Computed values

crystal & symmetry & system & theory & remark & highest zone-center phonon frequency [cm⁻¹] & experimental value \\
\hline
rutile TiO2 & #136 & under uniaxial strain of -1% in the [001] direction & GFN1-xTB (tight binding) & without LO-TO splitting & 667 & unstrained TiO2 (rutile, P42/mnm): highest zone-centre phonon = 826 cm⁻¹ (Raman) \\